First-principles data

| crystal | space group | system | theory | remark | result | experimental value |
|---|---|---|---|---|---|---|
| Y2Ge2Bi | P4/mbm | neutral Y-on-Bi antisite, 30-atom cell, from the pure elements | GGA-PBEsol | - | E_f -1.10 eV | - |
| LuInI6 | C2 | atomically thin sheet, 1L | mBEEF | - | IP 7.03 eV | - |
| GeSb2Te4 | R3m | V substituting for Ge, 1 in 4 | LDA | - | total spin magnetic moment of the cell 2.999 μ_B; largest single-site spin moment (m_max) 2.758 μ_B | - |
| Ba3Tb2O5Cl2 | I4/mmm | - | GGA-PBEsol | - | lattice parameter along the a axis 4.401 angstrom; c-axis length 24.70 angstrom | a = 4.432, c = 24.765 Å (single crystal, 200 K, single-crystal X-ray diffraction) |
| Au3Sn2 | Fdd2 | - | PET-OMat-S (machine-learned potential) | without LO-TO splitting | ω_max(Γ) 122 1/cm | - |
| TiMnFePt | F-43m | (110) surface, 4.2 Å film | PBEsol+DMFT | - | long-time d-shell moment in the paramagnet (maximum over sites) 3.544 μ_B; largest instantaneous d-shell moment m_inst 3.700 μ_B | - |
| CdHg2Zn2Se5 | Imm2 | (010) surface, 6.3 Å film | GGA-PBEsol | - | IP 5.29 eV | - |
| Ti8Al | I4/mmm | - | HSE03 | - | theoretical bandgap 0.00 eV | - |
| Rh2NiIn3 | P-3m1 | - | GGA-PBEsol | - | cell volume per atom 15.9 Å^3/atom | - |
| AgCl (11-20) surface | R3m | thickness t = 8.4 Å | HSE | - | IP 7.55 eV | AgCl (Fm-3m): ionisation energy = 6 eV (photoemission threshold) |
| Mo3VS3Te5 | P1 | neutral interstitial S, periodic cell with 24 atoms | rVV10 | doubtful: the cells may differ in a second way, such as a distortion that only some of them made, so their differences needn't come from the stated change | average DOS within approximately ±0.4 eV of the Fermi level 0.367 states/eV per atom | - |
| Nb4MoS10 | R3m | neutral Nb vacancy (site 3 of 4), 45-atom cell, from the pure elements | r²SCAN-L | doubtful: it includes the strain energy of another functional's geometry | E_f 5.33 eV | - |